- NiCoFe2 (P4/mmm, #123), -0.5% uniaxial strain along [001]: GGA-PBE density of electronic states g(E) within roughly 0.2 eV on either side of the Fermi level 1.122 states/eV per atom, mean Fermi velocity ⟨vF⟩ 2.471 10⁵ m/s, spin polarisation near the Fermi level -74.74 %, largest single-site spin moment (m_max) 2.656 Bohr magnetons
- vacancy-ordered double perovskite SnRb2Br6: GGA-PBEsol E_f -1.38 eV/atom
- BiTiI (P3m1, #156), at 1 GPa: r²SCAN+rVV10 cell volume per atom 27.4 Å³/atom
- BAs, 2D sheet: HSE06@PBE theoretical band gap 1.18 eV
- PdSe (P42/m, #84): GGA-PBEsol density of electronic states g(E) within roughly 0.4 eV on either side of the Fermi level 0.220 states/eV per atom
- Cu5Pd5EuK (Cmm2, #35): GGA-PBEsol net magnetization 0.55 Bohr magnetons per atom
- WZrC2 (P-6m2, #187): DFT-LDA density of electronic states g(E) within roughly 0.2 eV on either side of the Fermi level 0.170 states/eV per atom, mean Fermi velocity ⟨vF⟩ 4.988 10⁵ m/s
- Tl3Zn3Nd2 (Pmmm, #47), -1.6% biaxial strain in the (010) plane: GGA-PBE cell volume per atom 24.6 Å³/atom
- FeMnIn2O6 (P-6m2, #187), +1.5% biaxial strain in the (0001) plane: GGA-PBEsol strain along the (0001) plane normal -1.569 %
- TiHfPb2O6 (R3m, #160): GGA-PBEsol theoretical lowest direct band-gap energy E_dir 2.692 eV
- ZnNiO2 (C2/m): SevenNet-l3i5 (machine-learned potential) (remark: not the ground state) cell volume per atom 9.8 Å³/atom
- TaTi3O8 (P2/m, #10): GGA-PBE theoretical band gap 0.00 eV
- Nb2VZrHfN5 (Imm2, #44): GGA-PBE net magnetization 0.10 Bohr magnetons per atom
- TiHfMg2O6 (P4/mmm, #123): PBEsol+U electron band mass 0.27 m₀
- GeBi4Te7 (P-3m1, #164), +4.5% shear strain between [11-20] and [1-100]: DFT-LDA theoretical band gap 0.26 eV [experiment: unstrained GeBi4Te7 (P-3m1): band gap 0.21 eV (powder, temperature dependence of resistivity in the intrinsic region)]
- cubic PbCsF3 (Pm-3m, #221), -1.5% biaxial strain in the (001) plane: HSE06@PBE theoretical band gap 3.77 eV